First-principles data

Zr2TiV3O2 (Imm2, #44); PET-OMat-S (machine-learned potential); maximum zone-centre vibrational frequency of the computational cell 475.1 1/cm
CsLaS2 (R-3m, #166); r²SCAN50; calculated direct gap Eg,dir 5.976 eV
Al4GeO8 (C2/m, #12); HSE06+BSE; Eb^exc of the direct-exciton ground state 0.775 eV; n_BSE(589 nm) 1.778
Ag2GaBSSe3 (P1), +1% biaxial strain in the (001) plane; r2SCAN meta-GGA (remark: without LO-TO splitting); maximum zone-center phonon frequency (no LO-TO splitting) 594 1/cm
Nb10SnPb (C2/m, #12); DFT (PBEsol) (remark: doubtful: it relaxed to a cell whose proportions differ from the given one's by over 8%); longitudinal sound speed in the polycrystalline material 5.073 km s⁻¹; vt (polycrystal) 2.396 km s⁻¹; elastic Debye temperature θD 305.2 K
Ir2CuZn3 (Cmmm, #65), lattice parameters set to Ir2AuZn3 values; PET-OMAD-S (machine-learned potential) (remark: without LO-TO splitting); maximum zone-center phonon frequency (no LO-TO splitting) 234 1/cm
Ti4NiPd (Cmmm); r2SCAN meta-GGA; calculated energy gap 0.0 eV
BaCaBeSb2 (Cmc21, #36), pressurized to 1 GPa; DFT (PBEsol); lowest zone-center optical phonon frequency (negative if imaginary) 54.15 1/cm
BaSr2PbSb2O (I4mm, #107); DFT (PBEsol); maximum zone-centre vibrational frequency of the computational cell 264.0 1/cm
OsGa3 (P42/mnm, #136); HSE06 hybrid DFT; calculated energy gap 1.2 eV
NaSrAlF6 (P312, #149); HSE06 hybrid DFT; lowest zone-center optical phonon frequency (negative if imaginary) 61.22 1/cm
ScVB4 (Immm, #71); r²SCAN+SOC; formation energy -0.9 eV per atom
wurtzite aluminum nitride (P63mc, #186), shear strain of +3% between the [1-100] and [11-20] directions; PBEsol+D3(BJ); calculated direct gap Eg,dir 4.321 eV; vs experiment: unstrained AlN (2H, P63mc): band gap = 6.2 eV (300 K)
KTlInTaSe4 (I222, #23); r2SCAN meta-GGA; average distance from In to its 4 nearest neighbors 3.116 angstrom
IrPS (P213, #198), uniaxial [001] strain of +1.2%; MS0; cell volume per atom 15 Å3/atom
Ca4PBiO (I4mm); mBEEF; formation energy -1.7 eV per atom
Ca4PAsI2 (P2/m, #10); HISS+SOC; hole effective mass (harmonic mean over directions) 0.632 m_e
Ga2Se2Te (R-3m), +0.5% biaxial strain in the (0001) plane; r²SCAN+rVV10; cell length a 3.794 angstrom; c 28.56 angstrom; density 5.946 g cm⁻³; average nearest-neighbor distance ⟨dNN⟩ 2.595 angstrom; minimum first-shell coordination distance d_min of Te 2.970 angstrom; distance from Te to its farthest first-shell neighbor 2.970 angstrom
Cd2Cu (P4/mmm, #123); MACE-MPA-0 (machine-learned potential); Voigt–Reuss–Hill shear modulus 9.60 GPa; modulus of elasticity (Hill average) 27.31 GPa; elastic modulus C11 74.53 GPa; elastic modulus C12 53.92 GPa; elastic modulus C13 53.35 GPa; elastic modulus C33 64.01 GPa
Cd2Ge2As3P (C2, #5); r2SCAN meta-GGA; density 5.297 g cm⁻³; average nearest-neighbor distance ⟨dNN⟩ 2.438 angstrom; cell length a 12.60 angstrom; unit-cell parameter b 5.945 angstrom; c 5.905 angstrom; cell angle beta (conventional cell) 117.5 deg
Lu2IrNi3 (R-3m, #166); SevenNet-0 (machine-learned potential); bulk modulus 135 GPa
Cu2ZnSiO4 (C2/m, #12); HSE06 hybrid DFT; calculated direct gap Eg,dir 3.120 eV
YLuV2Se8 (I-4, #82), biaxially strained by +1.5% in the (001) plane, cell otherwise fixed; HSE12; calculated direct gap Eg,dir 1.189 eV
MgCd3 (I4/mmm); r2SCAN meta-GGA; cell volume per atom 21 Å3/atom; vs experiment: MgCd3 (P63/mmc): volume = 21.22 Å³/atom (diffraction)
Heusler MnCo2Ge, -1.5% biaxial strain parallel to (001); DFT (PBEsol) (remark: without LO-TO splitting); maximum zone-center phonon frequency (no LO-TO splitting) 284 1/cm
CoPt2Pd (P4/mmm, #123); r2SCAN meta-GGA; cell length a 2.714 angstrom; c 7.718 angstrom; density 16.22 g cm⁻³; average nearest-neighbor distance ⟨dNN⟩ 2.646 angstrom
Mg7ZnGe4 (P-43m, #215); HSE06 hybrid DFT; lowest zone-center optical phonon frequency (negative if imaginary) 95.12 1/cm
HfZrS2Te2 (P3m1, #156); HSE06 hybrid DFT (remark: doubtful); calculated direct gap Eg,dir 0.837 eV
CaGaAlSe2S2 (P21, #4); r2SCAN meta-GGA; average distance from S to its 2 nearest neighbors 2.288 angstrom; average distance from Se to its 2 nearest neighbors 2.404 angstrom
ScSi2 (Cmcm); PET-OMAD-S (machine-learned potential); cell volume per atom 16 Å3/atom; vs experiment: ScSi2 (P6/mmm): volume = 15.02 Å³/atom (diffraction)
Cr7Al2 (P-3m1, #164); DFT (PBEsol); elastic modulus C33 413.4 GPa; elastic modulus C44 94.55 GPa; polycrystalline Poisson's ratio ν (Hill average) 0.303; longitudinal sound speed in the polycrystalline material 7.444 km s⁻¹; vt (polycrystal) 3.955 km s⁻¹; elastic Debye temperature θD 578.3 K
half-Heusler LuNiSb (F-43m), at 8 GPa; DFT (PBEsol); calculated direct gap Eg,dir 1.377 eV